Li2BiNbO6 in R-3; DFT (PBEsol); hole mass (harmonic mean over directions) 1.993 m_e
CdMgSSe in P3m1; DFT (PBE); shear modulus (Hill average) 16.49 GPa; Young's modulus (Hill average) 44.43 GPa; elastic constant C11 72.23 GPa; elastic constant C12 39.98 GPa; elastic constant C13 33.47 GPa
NaTlF4 in R-3m; DFT (PBE); mean electron effective mass 0.62 m_e
Ga2AlBAs4 in Pm; PBE+D3(BJ); hole mass (harmonic mean over directions) 0.146 m_e
WMoSe4, sheet, +2% biaxial strain in its plane; PET-MAD-S 1.6 (machine-learned potential); energy relative to the unstrained cell 10.65 meV/atom; mean in-plane stress, positive in tension 2.531 N/m
hexagonal chromium disilicide; MACE-MPA-0 (machine-learned potential); shear modulus (Hill average) 138.7 GPa; Young's modulus (Hill average) 339.7 GPa; elastic constant C11 365.0 GPa; elastic constant C12 84.39 GPa; elastic constant C13 136.0 GPa; elastic constant C33 424.8 GPa; vs experimental value: shear modulus 153.3 GPa (single crystal), Young's modulus 354.6 GPa (single crystal), C11 372.2 GPa (single crystal), C12 45.3 GPa (single crystal), C13 82.6 GPa (single crystal), C33 385.2 GPa (single crystal)
Cs2SnGeCl6 in P4/m; MACE-MPA-0 (machine-learned potential); volume 33.2 Å³/atom
CdMnTe2 in Cm; DFT (PBEsol); shortest distance from Mn to its first shell of neighbours 2.673 Å; longest distance from Mn to its first shell of neighbours 2.706 Å
eta-AuSn4 in Ccce; DFT (PBEsol); density of states within about 0.2 eV of the Fermi level 0.442 states/eV per atom
Ga2SeS in P-6m2; PET-OMat-S+D3(BJ) (machine-learned potential); volume 23.0 Å³/atom
Sc3Fe2AlO9 in Cmmm; PET-OMat-S (machine-learned potential); volume 11.1 Å³/atom
SnGeTi2O8 in Pmmm, uniaxially strained by +1.6% along [001]; DFT (PBEsol); mean electron effective mass 0.51 m_e
HgPtP in P4/nmm, under 1.5 GPa; r2SCAN meta-GGA; volume 17.9 Å³/atom
YGa2 in P6/mmm; DFT (PBEsol); formation energy -0.72 eV/atom; vs experimental value: formation enthalpy -204.3 kJ/mol (powder, high-temperature direct synthesis calorimetry)
HfZrO4 in P21/m, +1.6% biaxial strain in the (001) plane; DFT (PBEsol); computed smallest direct gap 4.260 eV
GeSc4Te7 in P-3m1; r2SCAN+rVV10; lowest optical phonon at the zone centre (negative if imaginary) 15.85 cm⁻¹